KInCr2O8 in R-3
functional: r2SCAN
lattice thermal conductivity along a at 300 K by the Boltzmann equation in r2SCAN: 1.77 W/(m K)
lattice thermal conductivity along b at 300 K by the Boltzmann equation in r2SCAN: 1.77 W/(m K)
lattice thermal conductivity along c at 300 K by the Boltzmann equation in r2SCAN: 0.82 W/(m K)
free path beyond which half of the heat is carried at 300 K by the Boltzmann equation in r2SCAN: 10.0 nm
mean lattice thermal conductivity with one isotope of each element at 300 K by the Boltzmann equation in r2SCAN: 1.46 W/(m K)
share of the heat-carrying phonons' scattering that is by four-phonon collisions at 300 K by the Boltzmann equation in r2SCAN: 22.9 %

Mg4TeSe2S in P-4m2, #115
functional: r²SCAN+rVV10
lattice thermal conductivity along a at 300 K by the Boltzmann equation in r2SCAN: 11.39 W/(m K)
lattice thermal conductivity along b at 300 K by the Boltzmann equation in r2SCAN: 11.39 W/(m K)
lattice thermal conductivity along c at 300 K by the Boltzmann equation in r2SCAN: 6.16 W/(m K)
free path beyond which half of the heat is carried at 300 K by the Boltzmann equation in r2SCAN: 54.8 nm
mean lattice thermal conductivity with one isotope of each element at 300 K by the Boltzmann equation in r2SCAN: 10.17 W/(m K)
share of the heat-carrying phonons' scattering that is by four-phonon collisions at 300 K by the Boltzmann equation in r2SCAN: 12.8 %

chalcopyrite CuGaS2 in I-42d, #122
functional: r2SCAN
lattice thermal conductivity along a at 300 K by the Boltzmann equation in r2SCAN: 10.67 W/(m K)
lattice thermal conductivity along b at 300 K by the Boltzmann equation in r2SCAN: 10.67 W/(m K)
lattice thermal conductivity along c at 300 K by the Boltzmann equation in r2SCAN: 12.10 W/(m K)
free path beyond which half of the heat is carried at 300 K by the Boltzmann equation in r2SCAN: 216.5 nm
mean lattice thermal conductivity with one isotope of each element at 300 K by the Boltzmann equation in r2SCAN: 11.21 W/(m K)
share of the heat-carrying phonons' scattering that is by four-phonon collisions at 300 K by the Boltzmann equation in r2SCAN: 12.8 %
expt.: thermal conductivity 9.3 W/(m K) (295 K)

double perovskite Ba2ScSbO6
functional: r2SCAN
lattice thermal conductivity along a at 300 K by the Boltzmann equation in r2SCAN: 8.98 W/(m K)
lattice thermal conductivity along b at 300 K by the Boltzmann equation in r2SCAN: 8.98 W/(m K)
lattice thermal conductivity along c at 300 K by the Boltzmann equation in r2SCAN: 8.98 W/(m K)
free path beyond which half of the heat is carried at 300 K by the Boltzmann equation in r2SCAN: 63.0 nm
mean lattice thermal conductivity with one isotope of each element at 300 K by the Boltzmann equation in r2SCAN: 9.03 W/(m K)
share of the heat-carrying phonons' scattering that is by four-phonon collisions at 300 K by the Boltzmann equation in r2SCAN: 6.5 %

icosahedral boron arsenide (B6As)
functional: r2SCAN
lattice thermal conductivity along a at 300 K by the Boltzmann equation in r2SCAN: 147.90 W/(m K)
lattice thermal conductivity along b at 300 K by the Boltzmann equation in r2SCAN: 147.90 W/(m K)
lattice thermal conductivity along c at 300 K by the Boltzmann equation in r2SCAN: 121.77 W/(m K)
free path beyond which half of the heat is carried at 300 K by the Boltzmann equation in r2SCAN: 546.3 nm
mean lattice thermal conductivity with one isotope of each element at 300 K by the Boltzmann equation in r2SCAN: 150.35 W/(m K)
share of the heat-carrying phonons' scattering that is by four-phonon collisions at 300 K by the Boltzmann equation in r2SCAN: 1.0 %
expt.: thermal conductivity 1.2 W/(cm K) (boron carbide type, rhombohedral, 300 K, crystal orientation not reported), thermal conductivity 1.2 W/(cm K), or 120 W/(m K) (rhombohedral)

chalcopyrite CdSiSb2
functional: r²SCAN+rVV10
lattice thermal conductivity along a at 300 K by the Boltzmann equation in r2SCAN: 5.96 W/(m K)
lattice thermal conductivity along b at 300 K by the Boltzmann equation in r2SCAN: 5.96 W/(m K)
lattice thermal conductivity along c at 300 K by the Boltzmann equation in r2SCAN: 5.45 W/(m K)
free path beyond which half of the heat is carried at 300 K by the Boltzmann equation in r2SCAN: 165.7 nm
mean lattice thermal conductivity with one isotope of each element at 300 K by the Boltzmann equation in r2SCAN: 5.89 W/(m K)
share of the heat-carrying phonons' scattering that is by four-phonon collisions at 300 K by the Boltzmann equation in r2SCAN: 20.7 %

Cd2OS in I-42d, #122
functional: r2SCAN
lattice thermal conductivity along a at 300 K by the Boltzmann equation in r2SCAN: 5.40 W/(m K)
lattice thermal conductivity along b at 300 K by the Boltzmann equation in r2SCAN: 5.40 W/(m K)
lattice thermal conductivity along c at 300 K by the Boltzmann equation in r2SCAN: 4.96 W/(m K)
free path beyond which half of the heat is carried at 300 K by the Boltzmann equation in r2SCAN: 40.5 nm
mean lattice thermal conductivity with one isotope of each element at 300 K by the Boltzmann equation in r2SCAN: 5.36 W/(m K)
share of the heat-carrying phonons' scattering that is by four-phonon collisions at 300 K by the Boltzmann equation in r2SCAN: 19.4 %

CaBi2Ta2O9 in Cmc2_1, #36
functional: r2SCAN
lattice thermal conductivity along a at 300 K by the Boltzmann equation in r2SCAN: 0.88 W/(m K)
lattice thermal conductivity along b at 300 K by the Boltzmann equation in r2SCAN: 1.84 W/(m K)
lattice thermal conductivity along c at 300 K by the Boltzmann equation in r2SCAN: 1.82 W/(m K)
free path beyond which half of the heat is carried at 300 K by the Boltzmann equation in r2SCAN: 1.7 nm
mean lattice thermal conductivity with one isotope of each element at 300 K by the Boltzmann equation in r2SCAN: 1.52 W/(m K)
share of the heat-carrying phonons' scattering that is by four-phonon collisions at 300 K by the Boltzmann equation in r2SCAN: 17.1 %

CeOBr2 in P6_3/mmc, #194
functional: r²SCAN+rVV10
lattice thermal conductivity along a at 300 K by the Boltzmann equation in r2SCAN: 4.56 W/(m K)
lattice thermal conductivity along b at 300 K by the Boltzmann equation in r2SCAN: 4.56 W/(m K)
lattice thermal conductivity along c at 300 K by the Boltzmann equation in r2SCAN: 1.15 W/(m K)
free path beyond which half of the heat is carried at 300 K by the Boltzmann equation in r2SCAN: 21.5 nm
mean lattice thermal conductivity with one isotope of each element at 300 K by the Boltzmann equation in r2SCAN: 3.44 W/(m K)
share of the heat-carrying phonons' scattering that is by four-phonon collisions at 300 K by the Boltzmann equation in r2SCAN: 9.0 %

marcasite-type OsTe2
functional: r2SCAN
lattice thermal conductivity along a at 300 K by the Boltzmann equation in r2SCAN: 26.63 W/(m K)
lattice thermal conductivity along b at 300 K by the Boltzmann equation in r2SCAN: 24.49 W/(m K)
lattice thermal conductivity along c at 300 K by the Boltzmann equation in r2SCAN: 38.82 W/(m K)
free path beyond which half of the heat is carried at 300 K by the Boltzmann equation in r2SCAN: 85.4 nm
mean lattice thermal conductivity with one isotope of each element at 300 K by the Boltzmann equation in r2SCAN: 33.63 W/(m K)
share of the heat-carrying phonons' scattering that is by four-phonon collisions at 300 K by the Boltzmann equation in r2SCAN: 5.0 %

YTiO3F in C2/m, #12
functional: r2SCAN
lattice thermal conductivity along a at 300 K by the Boltzmann equation in r2SCAN: 3.83 W/(m K)
lattice thermal conductivity along b at 300 K by the Boltzmann equation in r2SCAN: 6.09 W/(m K)
lattice thermal conductivity along c at 300 K by the Boltzmann equation in r2SCAN: 3.09 W/(m K)
free path beyond which half of the heat is carried at 300 K by the Boltzmann equation in r2SCAN: 22.8 nm
mean lattice thermal conductivity with one isotope of each element at 300 K by the Boltzmann equation in r2SCAN: 4.21 W/(m K)
share of the heat-carrying phonons' scattering that is by four-phonon collisions at 300 K by the Boltzmann equation in r2SCAN: 7.0 %

Cu2ScTe3 in C2/m, #12
functional: r²SCAN+rVV10
remark: without scattering by electrons; metallic, and in good metals electrons carry most of the heat; the lattice part leaves out scattering by electrons, so may be too high
lattice thermal conductivity along a at 300 K by the Boltzmann equation in r2SCAN: 2.47 W/(m K)
lattice thermal conductivity along b at 300 K by the Boltzmann equation in r2SCAN: 3.35 W/(m K)
lattice thermal conductivity along c at 300 K by the Boltzmann equation in r2SCAN: 1.75 W/(m K)
mean lattice thermal conductivity with one isotope of each element at 300 K by the Boltzmann equation in r2SCAN: 2.58 W/(m K)
lattice thermal conductivity in its best direction at 300 K by the Boltzmann equation in r2SCAN: 3.35 W/(m K)